Computed values

rhombohedral PbTh (space group R-3m) / r2SCAN+SOC / density of states N(E) averaged over approximately E<sub>F</sub> ± 0.2 eV 0.683 states/eV per atom / Fermi velocity averaged over the Fermi surface 4.886 10⁵ m/s
Sc3Al2N5 (space group C2/m), (100) surface, 17.6 Å film / PBEsol / avg. NN distance r<sub>NN</sub> 2.048 Å / film thickness (nucleus to nucleus) 16.44 Å / shortest nearest-neighbor distance 1.856 Å
m-O<sub>2</sub>Zr, Cl substitutional on O (4-fold site), 1-in-16 replacement / PBE / average of the 4 shortest interatomic distances from the doping site 2.595 Å / per-atom volume change ΔV/V<sub>0</sub> 4.163 %
hexagonal S<sub>2</sub>W (space group P6<sub>3</sub>/mmc), nanosheet, 3 layers thick / LDA / calculated direct gap E<sub>g</sub>,dir 1.948 eV [observed: S2W (P63/mmc): smallest direct gap = 1.97 eV (roughly, as the A exciton's energy, at an unstated temperature, by spectroscopic ellipsometry, on exfoliated multilayer flakes)]
trigonal C<sub>2</sub>SiW(11-20) slab (space group P3m1), film 7.7 angstroms in thickness / r2SCAN+rVV10 / surface formation energy 2.4 J/m^2
Pd (space group Fm-3m), (110) surface, 13.9 Å film / PBE / avg. NN distance r<sub>NN</sub> 2.744 Å / film thickness (nucleus to nucleus) 12.38 Å / shortest nearest-neighbor distance 2.715 Å
tetragonal ordered Al<sub>0.4</sub>Ga<sub>0.6</sub>P(100) slab (space group I-4m2), film 5.8 angstroms in thickness / LDA / electron affinity (EA) 5.2 eV
monoclinic BiSbTe<sub>3</sub> (space group Cm) / PET-MAD-S 1.6+D3(BJ) (machine-learned potential) / volume per atom 34 Å³ per atom
alpha-cristobalite GeO2 (space group P41212), Al substituting for Ge, 1 in 8 / SevenNet-l3i5 (machine-learned potential) / substitution energy E<sub>sub</sub> -1.5 eV
orthorhombic AlHO<sub>2</sub> (space group Pmn2<sub>1</sub>), neutral H vacancy defect, 32-site supercell / PBEsol / average displacement of first-nearest-neighbor atoms away from the defect site 0.024 Å / largest displacement magnitude among host-lattice atoms 0.052 Å
tetragonal Co<sub>2</sub>MnNiPd<sub>12</sub> (space group I4/mmm) / SevenNet-l3i5 (machine-learned potential) / aggregate shear-wave velocity V<sub>S</sub> 2.383 km/s / elastic Debye temperature θ<sub>D</sub> 324.6 K
orthorhombic ordered W<sub>0.5</sub>Mo<sub>0.5</sub>(010) slab (space group Cmmm), film 8.9 angstroms in thickness / LDA / WF 4.7 eV
tetragonal CuO<sub>4</sub>Sr<sub>2</sub> (space group I4/mmm) / SevenNet-l3i5 (machine-learned potential) / volume per atom 14 Å³ per atom
rhombohedral Sb(0001) slab (space group R-3m), film 18.4 angstroms in thickness / PBE+D4 (remark: doubtful: it includes the strain energy of another functional's geometry) / surface formation energy 0.4 J/m^2
rhombohedral ordered In<sub>0.5</sub>Al<sub>0.5</sub>N(11-20) slab (space group R3m), film 9.9 angstroms in thickness / LAK / electron affinity (EA) 4.0 eV
hexagonal PtRu(11-20) slab (space group P-6m2), film 9.6 angstroms in thickness / LDA / density of states N(E) averaged over approximately E<sub>F</sub> ± 0.2 eV 1.534 states/eV per atom